DFT results

1. In3GaP4 [P-4m2]: HSE06@PBE calculated smallest direct gap 1.295 eV [expt.: In0.75Ga0.25P (P63mc): band gap = 1.6 eV (nanostructure, 10 K, photoluminescence assigned to band-to-band emission)]